Compound & Symmetry & Functional & Electrical resistivity at 300 K [uOhm cm] & observed \\
\hline
Zr3Cu & P4/mmm, tetragonal & r2SCAN & 46 & - \\
BaRh2Ge2 & I4/mmm, tetragonal & PBEsol & 20 & - \\
CaPtGe & I41md, tetragonal & PBEsol & 84 & - \\
TcRh5 & P-6m2, hexagonal & PBEsol & 11 & - \\
Nb2PN & P63/mmc, hexagonal & PBEsol & 61 & - \\
LuGaC & Cmcm, orthorhombic & PBEsol & 21 & - \\
V2CP MAX phase & - & PBEsol & 19 & - \\
TiMo2AlC2 & P63/mmc & r2SCAN & 53 & - \\
Sc3AuBe3Si2 & P-62m, hexagonal & r2SCAN & 17 & - \\
CaPdAl & Cmcm, orthorhombic & r2SCAN & 15 & - \\
ZrTiAs & I4/mmm, tetragonal & r2SCAN & 20 & - \\
LiMgPdPt & F-43m, cubic & PBEsol & 3 & - \\
NbPS & Immm, orthorhombic & PBEsol & 181 & - \\
SrRh2Si2 & I4/mmm, tetragonal & PBEsol & 14 & - \\
ThAuSn & Imm2, orthorhombic & PBEsol & 102 & - \\
HfRu3C & Pm-3m & r2SCAN & 12 & - \\
VRuOsGa & F-43m, cubic & PBEsol & 22 & - \\
BaLaOs2N4 & P4/mmm & PBEsol & 9 & - \\
NaPd2In & I4/mmm & PBEsol & 4 & - \\
ZrCu2Be3 & P6/mmm, hexagonal & r2SCAN & 16 & - \\
NiCu6H2 & R-3m, rhombohedral & r2SCAN & 3 & - \\
FeSi-type AuBe & - & PBEsol & 23 & - \\
CaAg5P & P4/nmm, tetragonal & r2SCAN & 10 & - \\
Zr2CS (zirconium carbosulfide) & R-3m, rhombohedral & PBEsol & 29 & Zr2CS (211 MAX phase, hexagonal, P63/mmc): resistivity = 176 μΩ cm (ceramic, 99.2% dense, 293.15 K, four-probe) \\
Li2LaCu2Si2 & R-3m & r2SCAN & 17 & - \\
Ni3CdBiS2 & R-3m, rhombohedral & PBEsol & 25 & - \\
LaMgCu2 & P63/mmc & r2SCAN & 36 & - \\
Ti4CdInC2 & P-6m2 & PBEsol & 16 & - \\
CaNi2Si2 & I4/mmm, tetragonal & r2SCAN & 13 & - \\
Nb2C (diniobium carbide) & P-3m1, trigonal & r2SCAN & 23 & Nb2C (hcp, P63/mmc): resistivity = 65 μΩ cm (298 K) \\
Rh2TaSn & I4/mmm, tetragonal & PBEsol & 73 & - \\
SrRhHgH & P-6m2 & PBEsol & 10 & - \\